Simulation summary

1. cesium lead chloride (Cs2PbCl6) [P-3m1, no. 164]: HSE06 volume 34.2 Å³/atom [expt.: Cs2PbCl6 (Fm-3m): volume = 31.39 Å³/atom (diffraction)]
2. Hf-Au-In compound HfAuIn [F-43m, no. 216], biaxial ε∥ = +2%, (001) plane: r2SCAN volume 22.5 Å³/atom
3. Cd2SeTe [R3m, no. 160], uniaxial strain ε = -1% along [0001]: r2SCAN volume 31.9 Å³/atom
4. Tl4H4Te3Se [P1, no. 1]: HSE06+D3 volume 29.5 Å³/atom
5. BSi2As [I-42d], +0.75% biaxial strain in the (001) plane: PBEsol volume 16.3 Å³/atom
6. Li5YO4 [C2/m]: r2SCAN volume 11.1 Å³/atom
7. Al4InPAs4 [R3m, no. 160], uniaxial strain ε = +0.75% along [0001]: GFN1-xTB (tight binding) volume 22.6 Å³/atom
8. La2HfZrO7 [Cm], at 5 GPa: PET-MAD-S 1.6 (machine-learned potential) volume 13.1 Å³/atom
9. Ta-Ni-Cu compound TaNiCu4 [F-43m, no. 216]: SevenNet-l3i5 (machine-learned potential) volume 12.5 Å³/atom
10. barium zirconium oxide (BaZrO3) [R-3, no. 148]: MACE-MPA-0 (machine-learned potential) volume 17.0 Å³/atom [expt.: BaZrO3 (Pm-3m): volume = 14.73 Å³/atom (diffraction)]
11. A15 RhNb3, uniaxial strain ε = -0.5% along [110]: PET-OMat-S (machine-learned potential) volume 17.3 Å³/atom [expt.: unstrained RhNb3 (Pm-3n): volume = 16.73 Å³/atom (diffraction)]
12. MgB2C2 [Pnnm], at 20 GPa: r2SCAN volume 8.1 Å³/atom